Calculated properties

Formula & Symmetry & Case & Functional & Remark & Result & observed \\
\hline
MgIn2Te4 & I-4 & - & r2SCAN+rVV10 & - & calculated density 5.15 g/cc; decomposition energy ΔE$_d$ (compound minus competing phases) -11 meV atom⁻¹; cohesive energy E$_c$ 3.05 eV per atom & MgIn2Te4 (β-Cu2HgI4 type, I-42m): density 5.39 g/cm³ \\
CrISe & P4$_2$/mmc & transition: Curie & r2SCAN fit to orders, mean field & - & Curie temperature T$_C$ in the mean-field approximation (energy-mapping method) 352 K & - \\
BSe$_2$Ta$_2$ & P-3m1 & - & r2SCAN+D4 & - & transport spin polarization (negative if minority spins dominate) 0.0 %; rms Fermi velocity 5.92 10⁵ m/s; ħω_p (minimum over directions) 0.84 eV; largest plasma energy ħω_p along any direction 4.68 eV; ρλ product 20.1 10⁻¹⁶ Ω m²; resistivity–mean free path product along the most favorable axis 13.6 10⁻¹⁶ Ω m² & - \\
hexagonal perovskite Ba$_5$Nb$_4$O$_{15}$ & - & - & HSE06 & - & computed E$_{gap}$ 4.13 eV & optical gap 3.91 eV (at an unstated temperature, from the onset of diffuse reflectance, on a powder) \\
MgRhSi & Pnma & - & r2SCAN & - & α$_{sol}$ (flat surface) 44 %; plasmonic figure of merit −ε′/ε″ at 633 nm 0.28; reflectance at 633 nm 57 %; visible light transmission (VLT) at 10 nm film thickness 31 %; reflectance contrast between polarisations at 633 nm 17 points; ⟨ε$_2$^inter⟩ (λ = 800–2500 nm) 27.5 & - \\
BrGeI & Pmmn & - & rev-vdW-DF2 & - & decomposition energy ΔE$_d$ (compound minus competing phases) 39 meV atom⁻¹ & - \\
β-InSe & P63/mmc & - & HSE06 with spin-orbit coupling & - & computed E$_{gap}$ 1.05 eV & band gap 1.34 eV (12 K, photoluminescence) \\
As$_2$Mn & I2$_1$2$_1$2$_1$ & - & r2SCAN+rVV10 & - & electron effective mass for density of states calculations 0.58 m_e; effective electron mass m$_n$* in the direction of lowest mass 0.26 m_e; maximum directional electron effective mass 0.98 m_e; vertical energy gap from the conduction band edge to the next band up 0.39 eV; density of states effective mass of holes m$_{dh}$ 0.76 m_e; smallest principal effective mass of holes 0.38 m_e & - \\
IrLu$_2$Rh & P4/mmm & - & r2SCAN & - & average volume per atom 18.5 Å^3/atom & - \\
Al$_2$BaSi$_2$ & I4/mmm & wavelength: 532, thickness: 10 & PBEsol, for the best-conducting or the mean polarisation & - & energy ħω_pl of the lowest plasma resonance (highest-conductivity or mean polarisation) 12.34 eV & - \\
Ba$_3$O$_6$W & R-3 & - & r2SCAN & - & formation energy per atom -2.91 eV per atom & - \\
RbTl3Br3Cl & Pm-3m & - & r2SCAN & - & average volume per atom 37.3 Å^3/atom & - \\
PdTeSe & P3m1 & - & r2SCAN & - & ħω_p (r²SCAN) 4.74 eV; 300 K resistivity of 8-nm-wide square nanowires calculated with the r²SCAN functional 43.9 μΩ·cm; Ziman resistivity ρ$_e$-ph at T = 77 K (r²SCAN) 5.13 μΩ·cm; temperature coefficient of the phonon-limited resistivity at 300 K in r2SCAN 0.35 % per K; τ$_{Drude}$ (300 K, r2SCAN) 8.2 fs; resistivity anisotropy ρ$_{max}$/ρ$_{min}$ 1.20 & - \\
BLiO$_2$ & Pca2$_1$ & - & r2SCAN & - & high-frequency dielectric constant 2.59; lowest zone-centre optical mode frequency 118 1/cm; highest zone-centre vibrational frequency including the LO shift 1608 1/cm & - \\
Sm3LiSiS7 & #173 & - & r2SCAN+rVV10 & without LO-TO splitting & maximum zone-center phonon frequency (no LO-TO splitting) 566 1/cm & - \\
elpasolite AgBiBr$_6$Cs$_2$ & - & gap: HSE06 & the Bethe-Salpeter equation (on r2SCAN's bands, from HSE06's gap) & - & first optically allowed excitonic transition energy (using the HSE06 bandgap) 2.87 eV & - \\
C$_3$N$_6$Y$_2$ & C2/m & - & r2SCAN & - & high-frequency dielectric constant 4.23 & - \\
CaMg$_2$Sb$_2$ & P-3m1 & - & DD-r2SCANH with spin-orbit coupling & - & computed E$_{gap}$ 1.44 eV & - \\
BiS$_2$Tl & R3m & - & r2SCAN with spin-orbit coupling & - & valence-band-edge spin splitting calculated with r²SCAN 37 meV; valence-band-edge Rashba constant calculated with r²SCAN 0.82 eV Å; proportion of spin along one axis at the top of the valence band (r2SCAN meta-GGA) 50 %; overall single-axis fraction of the VBM spin texture (r2SCAN) 50 %; r2SCAN spin splitting at the conduction band minimum 65 meV & - \\
Cu$_3$NiSi$_4$Y$_4$ & Pmm2 & - & r2SCAN & - & calculated density 5.34 g/cc; decomposition energy ΔE$_d$ (compound minus competing phases) 22 meV atom⁻¹; cohesive energy E$_c$ 5.03 eV per atom; electronic density of states at the Fermi level N(E$_F$) 0.57 per eV per atom & - \\
F$_2$O$_2$W & Cc & - & r2SCAN+rVV10 & - & calculated density 5.88 g/cc; cohesive energy E$_c$ 5.77 eV per atom & - \\
AsBaInO & Cmc2$_1$ & - & r2SCAN & - & formation energy per atom -1.58 eV per atom & - \\
CaLu$_3$Pd$_4$ & Im-3m & - & PBEsol & - & average volume per atom 19.7 Å^3/atom & - \\
Cl$_2$SeZn$_2$ & I-4m2 & - & r2SCAN+rVV10 & - & calculated density 3.99 g/cc; decomposition energy ΔE$_d$ (compound minus competing phases) 26 meV atom⁻¹; cohesive energy E$_c$ 2.90 eV per atom & - \\